Task: estimate the r²SCAN result for Au4In3Pb3(10-10) (P3m1).
Answer: specific surface energy 0.55 J/m²

Task: estimate the r²SCAN result for the (021) surface of Mg3UN4 (Cmmm).
Answer: ionization potential 3.62 eV

Q: What does derived from AMSET without the carriers' screening of phonons (r²SCAN's bands fitted to HSE06's, with spin-orbit coupling), and from the phonons' Boltzmann equation (r²SCAN) give for Cu2S2Se2SiZn (Pc) (temperature: 600, bands: hse06, carriers: holes, doping: 19)?
A: The maximum p-type thermoelectric figure of merit at 600 K (κ_L scaled from 300 K) is 0.272.

Q: What does r²SCAN give for Bi2MnO6Sc (P-1)?
A: The net magnetic moment μ is 0.00 μ_B/atom.

Q: What does r²SCANh give for Cu2GeHgS3Se (Cm)?
A: The E_f is -0.39 eV per atom.

Q: What does r²SCAN give for Mo5O8Sr (P21/c)?
A: The volume per atom is 11.7 Å^3/atom.

Task: estimate the HSE06, on the structure from r²SCAN, of the electrons alone, at long wavelengths result for cesium silver indium chloride double perovskite (Fm-3m).
Answer: n_HSE06 1.793 and HSE06-calculated refractive-index anisotropy Δn 0.000

Task: estimate the r²SCAN+U result for double perovskite O6Sr2TeZn (I4/m).
Answer: calculated VBM–CBM gap 2.41 eV
As measured, O6Sr2TeZn (C2/m) has a band gap of 4.14 eV (powder, 298 K, diffuse reflectance).

Task: estimate the r²SCAN+DMFT at 600 K with a fixed double counting, paramagnetic, with an assumed rate for phonons result for GaGeMn (P4/nmm).
Answer: DMFT-calculated specific electrical resistance at 600 K 248 uOhm cm and S (DMFT, 600 K) -2.7 μV/K

Q: What does r²SCAN give for Ga3GeRhY (I4/mmm) (spin-restricted)?
A: The mass per unit volume is 6.93 g/cm3, the energy of cohesion is 4.19 eV per atom and the N(E_F) is 0.45 per eV per atom.

Task: estimate the PBEsol, from the optical spectrum result for La3LiSe4 (Pm-3m) (wavelength: 633, thickness: 10).
Answer: conduction-electron plasma energy 4.03 eV

Q: What does r²SCAN+rVV10 give for CaGa3LaS7 (Cmm2)?
A: The E_f is -1.46 eV per atom.